With r²SCAN, we obtain for IrCuSr3O6 [C2/c] a total magnetic moment per atom of 0.0 μB per atom. When it is measured, the saturation moment per atom is 0.05455 μB (chain structure of alternating CuO4 plaquettes and IrO6 octahedra, magnetization).

Calculations on Bi2YRb3S6 [C2/m] with r2SCAN+rVV10 yield a principal EFG component V_zz at the Y site of 2.34 ×10²¹ V/m², an Y-site field-gradient asymmetry parameter of 0.09, a principal EFG component V_zz at the Bi site of -0.87 ×10²¹ V/m², a Bi-site field-gradient asymmetry parameter of 0.10, an absolute value of the nuclear quadrupole coupling constant of bismuth of 8.88 MHz and a max. NQR freq. (Bi) of 1.48 MHz.

Calculations on TiCoRhAl [F-43m] with r²SCAN yield an absorption cross section per unit volume of a small sphere in water from 400 to 700 nm of 7.6 μm²/μm³ and an absorption cross section per unit volume of a small sphere in water from 700 to 1350 nm of 4.3 μm²/μm³.

Calculations on Nb6Mn5Ru [Immm] with r²SCAN yield a calculated band gap of 0.0 eV.

Calculations on VNb4O12 [P1] with r2SCAN+U shifted to the HSE06 gap yield a c-axis refractive index at 589 nm of 2.23, a n(589 nm) at 29° from the b axis of 2.29 and an index of refraction at 28° to the a-axis for a wavelength of 589 nm of 2.36.

With r²SCAN, we obtain for Ni6Sc2Si [P-3m1] a lightness (L*) of 82, a color coordinate a* of 1, a b* (CIELAB color) of 2 and a CIELAB chroma of 2.

Calculations on Cu4InAl [F-43m] with r²SCAN yield an interband contribution to ε_2 at 0.5 eV of 44, an interband contribution to ε_2 at 0.75 eV of 23, an interband contribution to ε_2 at 1 eV of 18, an interband contribution to ε_2 at 1.25 eV of 27, an interband contribution to ε_2 at 1.5 eV of 64 and an interband contribution to ε_2 at 2 eV of 28.

Calculations on Fr2LiCrCl6 [P-3m1] with r2SCAN+U+rVV10 yield a splitting between the top valence band and the next same-spin band of 0.00 eV.

With r²SCAN, we obtain for Bi2O2S [I4/mmm] (remark: elastically unstable) a D_calc of 9.03 g/cm3.

Calculations on AuPt3Ca2Si4 [P-4m2] with r²SCAN yield a bare Drude plasma energy of 5.03 eV, a lowest principal unscreened plasma frequency of 2.65 eV, a lowest plasmon energy ħω_pl of 17.27 eV, a localized surface plasmon resonance quality factor −ε_1/ε_2 at 633 nm of 0.84, a percentage of solar radiation absorbed by an opaque slab of 34 % and a visible light transmittance of a 10 nm film of 39 %.

With r²SCAN, we obtain for ZnCu4Y2Si3 [P-4m2] a width of the energy range where the principal components of Re ε differ in sign of 0.00 eV and an average interband contribution to Im(ε) in the 800–2500 nm range of 30.

Calculations on FeMgY2C [P4/mmm] with r²SCAN yield a slope of ln(magnetic moment) vs. ln(volume) of 1.32 and a bulk modulus under hydrostatic loading of 80.5 GPa.

Calculations on NaTlPuBr6 [P-31c] with r2SCAN+U yield a Tl 6s orbital occupancy per atom of 2.0, an occupied Tl 6s band center relative to the valence band maximum of -3.43 eV, a Tl 6p orbital occupancy per atom of 0.7, a Pu 6d orbital occupancy per atom of 2.3, a Pu 5f orbital occupancy per atom of 4.9 and an occupied Pu 5f band center relative to the valence band maximum of -2.23 eV.

Calculations on YSmGeI2 [P3m1] with r2SCAN+rVV10 (remark: 4f levels left out) yield a ΔE_hull of 3 meV/atom, a D_calc of 5.64 g/cm3 and a heat of formation with spin-orbit effects included of -1.435 eV per atom.

Calculations on Sn12InPd4 [Im-3] with r²SCAN yield a principal EFG component V_zz at the Pd site of 1.29 ×10²¹ V/m², a Pd-site field-gradient asymmetry parameter of 0.00, an absolute value of the nuclear quadrupole coupling constant of palladium of 20.6 MHz, a max. NQR freq. (Pd) of 6.18 MHz, a principal EFG component V_zz at the In site of 0.00 ×10²¹ V/m² and a principal EFG component V_zz at the Sn site of -10.4 ×10²¹ V/m².

With r2SCAN+rVV10, we obtain for Ba5P2OS [Cmc21] an electron effective mass for density of states calculations of 0.51 m_0, an effective density of states at the conduction band edge at room temperature of 9.2e+18 cm^-3, an energy of the next conduction band above the lowest one of 0.51 eV, a hole effective mass m_h* of 0.48 m_0, a hole density-of-states effective mass of 0.61 m_0 and a valence band effective density of states N_v at room temperature of 1.2e+19 cm^-3.

With r²SCAN, we obtain for Ir3Ta2Mg2 [R-3m] an unscreened plasma frequency of 3.68 eV, a root-mean-square Fermi velocity of 5.43 ×10⁵ m/s, a product of electrical resistivity ρ and carrier mean free path λ of 20.4 ×10⁻¹⁶ Ω m², a min. plasma freq. of 3.18 eV, a maximum Drude plasma frequency of 3.91 eV and a figure of merit ρλ along the optimal transport axis of 19.1 ×10⁻¹⁶ Ω m².

With r²SCAN, we obtain for RbBF4 [Pnma] an average electron effective mass of 0.58 m_0.

Calculations on CrCuGeS4 [Imma] with r²SCAN yield an average net Bader charge per Cu atom of 0.60 e, an average net Bader charge per Cr atom of 1.41 e, an average net Bader charge per Ge atom of 1.39 e and an average net Bader charge per S atom of -0.85 e.

With r²SCAN, we obtain for AlCuPd2Sc4 [R-3m] a 3d-projected local density of states at the Fermi level per eV per scandium atom of 0.66, a 4d-projected local density of states at the Fermi level per eV per palladium atom of 0.18, a 3d-projected local density of states at the Fermi level per eV per copper atom of 0.070 and a 3p-projected local density of states at the Fermi level per eV per aluminum atom of 0.28.

With r²SCAN, we obtain for InScBa2O6 [Fm-3m] a 5d-projected local density of states at the Fermi level per eV per barium atom of 0.055, a 3d-projected local density of states at the Fermi level per eV per scandium atom of 0.043, a 5s-projected local density of states at the Fermi level per eV per indium atom of 0.003, a 5p-projected local density of states at the Fermi level per eV per indium atom of 0.019 and a 2p-projected local density of states at the Fermi level per eV per oxygen atom of 0.95.

With HSE06, we obtain for KCuAsO4 [I-4] a calculated band gap of 3.8 eV.

Calculations on Zn2MgSb2 [P-3m1] with HSE06 yield a calculated band gap of 0.0 eV.

Calculations on La3PN5 [I4/mcm] with r²SCAN yield a density of states at the Fermi level of 0.32 per eV per atom.

With r2SCAN shifted to the HSE06 gap, we obtain for ZnCaO2 [Pna2_1] an absorption threshold for vertical transitions at α = 1 μm⁻¹ of 3.90 eV, a calculated absorption onset energy minus bandgap of 0.05 eV, an absorption threshold for vertical transitions at α = 10 μm⁻¹ of 4.66 eV, an α_direct at λ = 589 nm of 0.00 per μm and an ideal solar cell efficiency for a 0.5 μm thick absorber with direct absorption only of 0.1 %.

With r²SCAN, we obtain for Ga2InSc2 [P4/mbm] a bulk modulus of 84 GPa.

Calculations on GeAsP [C2] with r2SCAN+rVV10 yield a hole density-of-states effective mass of 2.0 m_0, a valence band effective density of states N_v at room temperature of 7e+19 cm^-3 and an energy separation between the two highest valence bands of 0.28 eV.

With r²SCAN, we obtain for CuAc2O4 [I4/mmm] a V/N of 16 Å3/atom.

With r²SCAN, we obtain for Zr4InC2Sb [P-6m2] an ε_1 at 633 nm of -1.9 and an optical dielectric constant (imaginary part, 633 nm) of 16.

With r2SCAN+rVV10, we obtain for HgSrTl2Br6 [R3] an energy separation between the two highest valence bands of 0.02 eV.

Calculations on ReAgKCl6 [P-31c] with HSE06 yield a calculated band gap of 2.9 eV.

Calculations on Bi-V with r2SCAN+rVV10 yield a G-modulus of 17.3 GPa, a Young's modulus of 47.4 GPa, a Poisson ratio (ν) of 0.37, a D_calc of 11.4 g/cm3, a bulk modulus under hydrostatic loading of 59.8 GPa and a universal anisotropic index of 0.86. When Bi (I, R-3m) is measured, the bulk modulus is 31.5 GPa. When Bi (R-3m) is measured, the shear modulus is 12 GPa (static) and the density is 9750 kg/m³ (at STP). When Bi (rhombohedral, R-3m) is measured, the Young's modulus is 32 GPa. When Bi (α-As type, R-3m) is measured, the Poisson's ratio is 0.33.